GGA-PBEsol gives RbMgAs [P4/nmm] a volume of 28.2 Å³/atom.

PET-OMat-S (machine-learned potential) gives Cu5YLa4 [P4/mmm] a volume of 23.7 Å³/atom.

MS-PBEl predicts that Al2Zr5HfN2 [Amm2] has a volume of 17.4 Å³/atom.

r2SCAN+D3(BJ) gives AsSb2P3 [Cm] a volume of 24.8 Å³/atom.

r²SCAN predicts that NiCoMn2Ba2P4 [C222] has a volume of 18.0 Å³/atom.

r²SCAN predicts that Nb (niobium) [Fd-3m] has a volume of 18.7 Å³/atom. In experiments on Nb (Im-3m), the volume is 17.98 Å³/atom (diffraction).

EAM (force field) gives CuAu5 [P4/mmm] a volume of 15.9 Å³/atom.

EAM (force field) gives Ag6Pd2Pt [C2/m] a volume of 15.9 Å³/atom.

PET-MAD-S 1.6 (machine-learned potential) predicts that W4V3Hf2 [Immm] has a volume of 16.2 Å³/atom.

SevenNet-l3i5 (machine-learned potential) gives CuTlF3 [I4/mcm] a volume of 15.0 Å³/atom.

r2SCAN+rVV10 gives CoMo5Ta6 [Immm] a volume of 16.1 Å³/atom.

PET-OMat-S (machine-learned potential) predicts that GaAl3Ni4Mn4Nb4 [P-43m] has a volume of 13.5 Å³/atom.

Stillinger-Weber (force field) gives Cd5S2Te3 [Imm2] a volume of 30.0 Å³/atom.

LDA gives Mn2AlGaGe2 [Imma] a volume of 14.1 Å³/atom.

PET-OMat-S (machine-learned potential) predicts that Cu2PdY3 [P4/mmm] has a volume of 21.2 Å³/atom.

r²SCAN predicts that Zn4CaSr5 [P4/mmm] has a volume of 33.0 Å³/atom.